DFT results

Calculations on Gd$_{3}$Si$_{7}$ [Cmmm] with MACE-MPA-0 (machine-learned potential) yield a volume of 19 Å³/atom.
Calculations on LaH$_{2}$Br [R$\bar{3}$m] (+1.5% shear strain between [11-20] and [0001]) with vdW-DF yield a hole mass (harmonic mean over directions) of 0.626 m_e.
With v2-sregTM, we obtain for Al4NP2Sb [Pmm2] (on the lattice of Ga4NP2Sb) a density of states within about 0.2 eV of the Fermi level of 0.105 states/eV per atom.
With LDA, we obtain for Pb$_{5}$ZnSe$_{6}$ [C2/m] (+3% uniaxial strain along [001]) a calculated band gap of 0.4 eV.
With rev-vdW-DF2, we obtain for RaO$_{10}$ [P4/mmm] a reflectance at 589 nm of 28.61 %, a refractive index at 589 nm of 2.952, an extinction coefficient at 589 nm of 0.960, a refractive index at 193 nm of 1.045 and an extinction coefficient at 193 nm of 0.551.
Calculations on MgTiCuGa [Pmmm] with HSE06 (remark: doubtful: it includes the strain energy of another functional's geometry) yield an energy of formation of -0.2 eV/atom.
With PET-MAD-S 1.6 (machine-learned potential), we obtain for Cs$_{2}$WCl$_{4}$I$_{2}$ [I4/mmm] an elastic constant C44 of 9.54 GPa, a Poisson's ratio (Hill average) of 0.249, a longitudinal speed of sound in a polycrystal of 2.158 km/s, a transverse speed of sound in a polycrystal of 1.248 km/s and an elastic Debye temperature of 127.1 K.
With r2SCAN+D3(BJ), we obtain for C$_{10}$H$_{8}$N$_{2}$S$_{2}$ [P2$_{1}$/c] (at 4 GPa) a volume of 9 Å³/atom. When C10H8N2S2 (P21/c) at ambient pressure is measured, the volume is 10.94 Å³/atom (153 K, diffraction).